- α-MgH2 (P42/mnm), (001) surface, 15.0 Å film: HSE06@PBE calculated bandgap energy 4.46 eV
- orthorhombic SnGe2SiO8 (Cmm2, no. 35), neutral Ge-site vacancy (V_{Ge}) (site 1 of 2), 24-site supercell, all Δμ = 0 relative to the elemental phases: LDA (remark: doubtful: it includes the strain energy of another functional's geometry) energy of formation 10.49 eV
- rhombohedral Sn5C4Ge (R3m, no. 160), (11-20)-oriented surface, film thickness 7.5 Å: r²SCAN+D3(BJ)+SOC (remark: doubtful: it includes the strain energy of another functional's geometry) surface energy per unit area 1.32 J/m²
- orthorhombic FeCoB2 (Amm2, no. 38): r²SCAN+rVV10 net spin moment 0.28 μB per atom
- trigonal Mo4S7Se (P3m1, no. 156): PBE+D3(BJ) lattice parameter a 3.164 Å, length of lattice vector c 24.34 Å
- rhombohedral Sr2BN2Br (R-3m, no. 166), O substituting for Br (O_{Br}), 1 in every 4 substituted: LDA (remark: doubtful: it includes the strain energy of another functional's geometry) energy of substitution 2.19 eV
- rhombohedral CaMgS2 (R-3m, no. 166), (11-20)-oriented surface, film thickness 5.7 Å: HSE06@PBE electron affinity χ 2.46 eV
- Na6MnCl8 (Fm-3m): GGA-PBE maximum spin magnetic moment on a single atom 4.604 μ_B
- NbCoTe2, Ni substituting for Co (Ni_{Co}) in a sheet, 1 in every 8 substituted: revPBE work function Φ 4.29 eV
- rhombohedral Al2NP (R3m, no. 160): MACE-MPA-0 (machine-learned potential) single-crystal elastic constant C44 54.93 GPa, polycrystalline Poisson's ratio ν (Hill average) 0.297, Vickers hardness predicted by an empirical model 8.019 GPa, longitudinal wave speed c_L in a polycrystal 8.246 km/s, polycrystalline shear wave velocity 4.427 km/s, Debye temperature Θ_D from the average sound velocity 594.7 K
- β-MgCl2 (P-3m1, no. 164), two-dimensional (2D) nanosheet, 1-layer slab: LDA VBM depth below vacuum 8.44 eV
- sphalerite-type CdSe, (110)-oriented surface, film thickness 6.5 Å: PBE+D4 electron affinity χ 4.14 eV; vs experiment: CdSe (wurtzite, P63mc): electron affinity = 4.95 eV (300 K)
- TiO2 (C2), F substituting for O (site 3 of 5), 1 in 16: SevenNet-l3i5 (machine-learned potential) energy of substitution -0.23 eV
- orthorhombic TiNbP2 (Imm2, no. 44), (100)-oriented surface, film thickness 6.6 Å: rev-vdW-DF2 work function Φ 4.78 eV
- monoclinic ZrO2 (P21/c, no. 14): PBE0@PBE calculated bandgap energy 6.32 eV; vs experiment: band gap = 5.5 eV
- tetragonal YPbPS (P4/mmm, no. 123), (110)-oriented surface, film thickness 5.8 Å: GGA-PBE avg. NN distance r_NN 2.745 Å, film thickness (nucleus to nucleus) 2.839 Å, closest atom–atom distance 2.652 Å